Simulation summary

[r²SCAN] Cd₄SeO₃ in Cm (remark: doubtful: the cell and its end members may not have kept one structure): formation energy referenced to the P63mc phases of CdSe and CdO = 78.95 meV atom⁻¹
[r²SCAN] Sc₃NiIn₂ in P4/mmm: mass density = 5.833 g/cm^3, mean nearest-neighbour (NN) spacing = 2.925 Å, a-axis lattice constant = 3.226 Å, c-axis lattice parameter = 11.57 Å, mean bond length between the In site and its 14 nearest neighbours = 3.273 Å
[WC] Ca₂MgPAs in Cmc2₁, biaxially strained by +2.4% in the (010) plane: elastic strain energy = 8.224 meV atom⁻¹, avg. in-plane stress (+ = tension) = 2.203 GPa
[r2SCAN+D3(BJ)] orthorhombic copper germanate, biaxially strained by -0.5% in the (001) plane (remark: not the ground state): a-axis lattice constant = 8.208 Å, b lattice parameter = 2.922 Å, c-axis lattice parameter = 4.869 Å, mass density = 5.237 g/cm^3, mean nearest-neighbour (NN) spacing = 1.787 Å, shortest Cu–X distance (X in the first shell) = 1.930 Å [expt.: CuGeO3 (orthorhombic uniform (undistorted) phase, Pmma): a = 4.81, b = 8.47, c = 2.941 Å (300 K, Pbmm setting, diffraction, on the paper's own axes); unstrained CuGeO3 (Pmma): density 5.11 g/cm³]